TASK gives orthorhombic Si2P2S [Imm2] a theoretical excess of the least direct gap over the band gap in TASK of 0.21 eV.
HSE06 predicts that raspite (PbWO4) [P21/c] has a theoretical least direct gap of 3.95 eV. Experiment gives PbWO4 (P21/c) an optical gap of 3.75 eV (6 K, exciton band from reflectance with Kramers-Kronig analysis).